- Al5InP2As3Sb in Cm: PET-MAD-S 1.6 (machine-learned potential) speed of sound (longitudinal, polycrystalline) 5.465 km/s, polycrystalline transverse sound velocity 3.105 km/s, Debye temperature derived from elastic moduli 356.6 K
- magnesium oxide MgO: PET-OMat-S (machine-learned potential) speed of sound (longitudinal, polycrystalline) 9.420 km/s, polycrystalline transverse sound velocity 5.794 km/s, Debye temperature derived from elastic moduli 894.4 K; vs experiment: longitudinal speed of sound 9.5 km/s (298 K), transverse speed of sound 5.997 km/s (periclase, polycrystal, 298 K, ultrasonic interferometry), Debye temperature 946 K (limit as T approaches 0 K)
- bcc Fe in Im-3m: DFT-r2SCAN (remark: doubtful) speed of sound (longitudinal, polycrystalline) 5.763 km/s, polycrystalline transverse sound velocity 2.866 km/s, Debye temperature derived from elastic moduli 421.1 K; vs experiment: longitudinal speed of sound 5960 m/s (298 K, Armco iron), transverse speed of sound 3.24 km/s (polycrystal, 295 K), Debye temperature 467 K (bulk Fe, approximate value)
- ordered Al₀.₅Ga₁.₅BP₃ in Pm: SevenNet-0+D3(BJ) (machine-learned potential) speed of sound (longitudinal, polycrystalline) 6.198 km/s, polycrystalline transverse sound velocity 3.064 km/s, Debye temperature derived from elastic moduli 399.6 K
- Ge₅C₃ in P4̄3m: DFT-PBEsol speed of sound (longitudinal, polycrystalline) 6.787 km/s, polycrystalline transverse sound velocity 4.081 km/s, Debye temperature derived from elastic moduli 552.2 K
- Cu₃TaSeS₃ in R3m: DFT-PBEsol speed of sound (longitudinal, polycrystalline) 3.820 km/s, polycrystalline transverse sound velocity 2.228 km/s, Debye temperature derived from elastic moduli 268.9 K
- indium phosphide InP: PET-MAD-S 1.6+D3(BJ) (machine-learned potential) speed of sound (longitudinal, polycrystalline) 4.713 km/s, polycrystalline transverse sound velocity 2.492 km/s, Debye temperature derived from elastic moduli 282.3 K; vs experiment: longitudinal speed of sound 5.13 km/s, transverse speed of sound 3.1 km/s, Debye temperature 420 K
- Ga₆AlIn₅As₃Sb₉ in Cm: PET-OMat-S (machine-learned potential) speed of sound (longitudinal, polycrystalline) 3.794 km/s, polycrystalline transverse sound velocity 2.145 km/s, Debye temperature derived from elastic moduli 226.1 K
- Na₃Y₃Se₂S₄ in P1̄: DFT-PBEsol speed of sound (longitudinal, polycrystalline) 4.775 km/s, polycrystalline transverse sound velocity 2.819 km/s, Debye temperature derived from elastic moduli 326.8 K
- ordered In₀.₆₂₅Al₀.₁₂₅Ga₀.₂₅P₀.₃₇₅Sb₀.₆₂₅ in Pm: SevenNet-l3i5 (machine-learned potential) speed of sound (longitudinal, polycrystalline) 3.758 km/s, polycrystalline transverse sound velocity 1.981 km/s, Debye temperature derived from elastic moduli 211.9 K
- ordered InSb₀.₂₅P₀.₇₅ in P4̄3m: PET-OMAD-S (machine-learned potential) speed of sound (longitudinal, polycrystalline) 4.289 km/s, polycrystalline transverse sound velocity 2.332 km/s, Debye temperature derived from elastic moduli 256.6 K
- strontium zirconium ruthenium oxide Sr₃Zr₂RuO₉ in P3̄m1: DFT-PBEsol speed of sound (longitudinal, polycrystalline) 7.111 km/s, polycrystalline transverse sound velocity 3.902 km/s, Debye temperature derived from elastic moduli 547.0 K